DFT results

Task: estimate the PBEsol result for FePtPdNi (space group No. 47) (+0.75% biaxial strain in the (010) plane).
Answer: density of states within about 0.2 eV of the Fermi level 0.907 states/eV per atom, mean Fermi velocity 3.161 10⁵ m/s, spin polarisation near the Fermi level -56.14 %, largest spin moment on one atom 3.127 μB, energy relative to the unstrained cell 1.215 meV/atom and mean in-plane stress, positive in tension 2.011 GPa

Q: What does PBE give for Ca2Cu6P5 (space group No. 139) (+2% biaxial strain in the (001) plane, other dimensions held) (remark: doubtful)?
A: The mean in-plane stress, positive in tension is 3.913 GPa.

Experimentally, unstrained AlAs (F-43m) has a volume of 22.67 Å³/atom (diffraction).
Q: What does GFN1-xTB (tight binding) give for wurtzite aluminum arsenide (space group No. 186) (+3% biaxial strain in the (0001) plane)?
A: The volume is 22.6 Å³ per atom.

Experiment gives Li2SiO3 (Cmc21) a volume of 9.83 Å³/atom (298 K, diffraction).
Task: estimate the LDA result for lithium metasilicate (space group No. 36).
Answer: volume 9.4 Å³ per atom